Calculated properties

- LaCoSi(001) in #129: DFT-r2SCAN WF 2.2 eV [expt.: LaCoSi (P4/nmm): work function 2.7 eV]
- HfZn(150) in #63: DFT-PBEsol WF 4.1 eV
- Pb3Ta2S4(0001) in #166: vdW-DF3-opt2 WF 3.3 eV
- Co2B(112) in #140: DFT-r2SCAN WF 4.5 eV
- BaPd(010) in #63: DFT-r2SCAN WF 2.0 eV
- TiZnSb2(100) in #122: r2SCAN+rVV10 WF 4.6 eV
- La2BC(40-1) in #12: DFT-r2SCAN WF 2.7 eV
- Th2O2S(01-13) in #164: DFT-r2SCAN WF 2.0 eV
- Zr3As2 in Pnma, (001) surface: DFT-r2SCAN WF 3.7 eV
- α-Zr in P63/mmc, (10-11) surface: DFT-r2SCAN WF 3.8 eV [expt.: Zr (P63/mmc): work function 4 eV (approximate mid-value of reported values)]
- RbSc4As2Te3(0001) in #187: DFT-r2SCAN WF 1.7 eV
- Hf2SiAs3(001) in #115: DFT-r2SCAN WF 5.4 eV
- Zr4BN(100) in #91: DFT-r2SCAN WF 3.4 eV
- V3O(113) in #136: DFT-r2SCAN WF 4.1 eV
- FeIr8(211) in #139: DFT-r2SCAN WF 5.0 eV
- Sc2Hf3B2C4(010) in #63: DFT-r2SCAN WF 2.4 eV
- CoGa3(111) in #136, ISPIN = 1: r2SCAN+rVV10 WF 4.3 eV
- NiPd3Si4(101) in #12, ISPIN = 1: DFT-r2SCAN WF 4.9 eV
- LaMgCu(10-10) in #189: DFT-r2SCAN WF 2.8 eV
- WReBe3Si(21-30) in #186: DFT-r2SCAN WF 4.9 eV
- Pd4Sb(40-3) in #12: DFT-r2SCAN WF 4.8 eV
- LaNb2O6(40-3) in #12: DFT-r2SCAN WF 3.2 eV
- Y4AgSi3As2 in R-3m, (20-25) surface: DFT-r2SCAN WF 3.8 eV
- HgTlIn2P4(105) in #121: r2SCAN+rVV10 WF 4.7 eV
- Nb2ZnN(150) in #63: DFT-r2SCAN WF 3.6 eV
- RbMnZnAs2(010) in #66: DFT-r2SCAN WF 1.7 eV
- MoBe2(211) in #227: DFT-r2SCAN WF 4.4 eV
- Hf2ReZn(110) in #225: DFT-PBEsol WF 4.4 eV
- Ti3Os5Ge2 in P4/mbm, (301) surface: DFT-r2SCAN WF 4.5 eV
- charge-disproportionated CaFeO3(100): DFT-r2SCAN WF 5.7 eV
- Ir2HfIn(110) in #225: DFT-PBEsol WF 4.4 eV
- LaThB4C2(11-26) in #166: DFT-PBEsol WF 3.1 eV